Computed values

Rh2PrSi2 (No. 139) by r²SCAN => shear modulus G 89 GPa, Young's modulus E 221 GPa
NbYN2 (No. 194) by r²SCAN => elongation of the equilibrium morphology 1.24, flatness of the equilibrium crystal habit 1, average surface energy γ_avg of the Wulff particle 2.01 J/m², ΔE_f (5 nm particle) -1.452 eV per atom, sphericity Ψ of the equilibrium particle shape 0.94
AgK (No. 166), (0001) surface plane by r2SCAN+rVV10 => specific surface energy 0.1 J/m²
SnCa3Se4 (No. 166), (0001) surface plane by r2SCAN+rVV10 => ionisation energy I at the semilocal level 4.52 eV, χ (semilocal DFT) 2.71 eV
β-rubidium oxalate, (111) surface plane by r²SCAN => specific surface energy 0.2 J/m²
monoclinic lithium manganese(III) oxide, start: r²SCAN by DFT (r2SCAN) => starting DFT (r2SCAN) gap for G0W0 1.83 eV
CdNi2La2 (No. 65) by r²SCAN => K_0 60 GPa
Na4Ge2Te5 (No. 2) by HSE06 => calculated band gap 1.7 eV
Zn2TeSe (No. 160) by HSE06 => calculated band gap 1.6 eV; vs lab value: ZnSe0.5Te0.5 (alloy, F-43m): band gap = 2.3 eV
V3N2 (R-3c) by r²SCAN => shear modulus G 137 GPa, Young's modulus E 357 GPa
lead sulfide (No. 63), thallium interstitial defect by the study of a defect in HSE06 (with r2SCAN+rVV10's lattice and size correction) => HSE06 energy separation between the deepest defect level and the nearest band edge 0.69 eV
GaAu11Sr (No. 12) by r²SCAN => atomic volume 19 Å³/atom
Ti4Sr3RaO12 (No. 229) by r2SCAN+rVV10 => atomic volume 12 Å³/atom
YLa2O3 (No. 12), (130) surface plane by r2SCAN+rVV10 => specific surface energy 1.3 J/m²
magnesium heptaboride (No. 74) by HISS => band gap calculated with HISS 2.45 eV, calculated E_g^dir − E_g (HISS) 0.29 eV; vs lab value: band gap = 1.9 eV (single crystal, UV-vis spectroscopy)
Sr-åkermanite (Sr2MgSi2O7) (P-421m) by r2SCAN+rVV10 => K_0 97 GPa; vs lab value: bulk modulus = 107 GPa (high-pressure synchrotron X-ray diffraction)
AuV5 (No. 65) by r²SCAN (remark: with spin-orbit coupling) => energy above the convex hull of competing phases 32 meV atom⁻¹
Sn3BaS4 (No. 6) by r2SCAN+rVV10 => E_b (hydrogenic donor) 11.4 meV, orbit radius of a donor electron in the hydrogenic model 25.3 Å, effective static dielectric constant seen by a point charge 23.8
Zn5Se4S (No. 160) by HSE06 => calculated direct band gap 2.46 eV, calculated band gap including spin-orbit coupling 2.32 eV; vs lab value: ZnS0.2Se0.8 (P63mc): band gap = 2.84 eV (nanostructure, UV-vis absorption edge)
In2ZnGeN4 (No. 7) by r²SCAN => density 6.60 g/cm³, energy above the convex hull of competing phases 16 meV atom⁻¹, crystal binding energy relative to isolated atoms 3.86 eV per atom
GaCo4Ti3 (No. 123) by r²SCAN => calculated band gap 0.0 eV
FeTi4S8 (C2/m) by r²SCAN => site magnetic moment (max.) 3.16 μ_B, magnetization 0.12 T, abs(P(E_F)) 54 %, magnetic energy difference ΔE = E_other − E_FM (lowest-energy other order) 6 meV per magnetic atom
LaCuIn5 (P4/mmm) by r²SCAN => atomic volume 25 Å³/atom
Tl16Hg7NbTe16 (P1) by r2SCAN+rVV10 => magnetic moment 0.0 μ_B/atom
Sn3SbSe6 (No. 11) by r2SCAN+rVV10 => atomic volume 27 Å³/atom
W5Nb4 (No. 139) by r²SCAN => atomic volume 17 Å³/atom
PtCa2N2 (No. 139) by r²SCAN => density 6.27 g/cm³, energy above the convex hull of competing phases -12 meV atom⁻¹, crystal binding energy relative to isolated atoms 4.75 eV per atom
MnGe2Se4 (C2/m) by r2SCAN+rVV10 => E_form -0.4 eV per atom
SnMg2GeP4 (No. 82) by r2SCANh => calculated direct band gap 2.35 eV, calculated band gap including spin-orbit coupling 2.34 eV, density 3.23 g/cm³, energy above the convex hull of competing phases 6 meV atom⁻¹
FeTa (No. 166) by r²SCAN => shear modulus G 99 GPa, Young's modulus E 253 GPa; vs lab value: Ta0.5Fe0.5 (alloy, R-3m): Young's modulus = 271 GPa (nanoindentation)
Ag8InGa7O16 (R-3m), (11-23) surface by r²SCAN => specific surface energy 1.3 J/m²
NiCuS2 (No. 36) by r2SCAN+rVV10 => atomic volume 16 Å³/atom